{"formula": "tetragonal AgSn5Sb4", "sg": "I4/mmm", "xc": "DFT (PBEsol)", "mean atomic volume [Å³/atom]": 27}
{"formula": "triclinic Mg2HfTiN4", "sg": "P1", "xc": "DFT (r2SCAN)", "mean atomic volume [Å³/atom]": 11}
{"formula": "trigonal Ba3SrTa2O9", "sg": "P-3m1", "xc": "MS1", "mean atomic volume [Å³/atom]": 16, "expt.": "Ba3SrTa2O9 (P63/mmc): volume 16.34 Å³/atom (diffraction)"}
{"formula": "tetragonal CdGeBi2", "sg": "I-42d", "xc": "DFT (r2SCAN)", "mean atomic volume [Å³/atom]": 35}
{"formula": "orthorhombic Mg3PbSe2Te2", "sg": "Fmm2", "xc": "HISS", "mean atomic volume [Å³/atom]": 32}
{"formula": "rhombohedral CsCl3", "sg": "R-3m", "xc": "vdW-DF-cx", "remark": "doubtful: it relaxed to a cell whose proportions differ from the given one's by over 8%", "mean atomic volume [Å³/atom]": 46}
{"formula": "rhombohedral ZnAl2SnO6", "sg": "R3", "case": "ordered R3 structure with 23% unlike-atom pairs", "xc": "SevenNet-l3i5 (machine-learned potential)", "mean atomic volume [Å³/atom]": 10}
{"formula": "orthorhombic Nb7W5", "sg": "Cmmm", "xc": "DFT (PBEsol)", "mean atomic volume [Å³/atom]": 17}
{"formula": "rhombohedral Ba3SiS4O", "sg": "R3m", "xc": "r2SCAN+SOC", "mean atomic volume [Å³/atom]": 28}
{"formula": "trigonal HgCd3Se2Te2", "sg": "P3m1", "xc": "hybrid DFT (HSE06)", "mean atomic volume [Å³/atom]": 32}
{"formula": "monoclinic C12H8AuN5O3", "sg": "C2", "case": "biaxially strained by +0.75% in the (001) plane", "xc": "r2SCAN+D4+SOC", "mean atomic volume [Å³/atom]": 11}
{"formula": "tetragonal Au5Zn3", "sg": "P4/mmm", "case": "at a pressure of 20 GPa", "xc": "optPBE-vdW", "mean atomic volume [Å³/atom]": 15}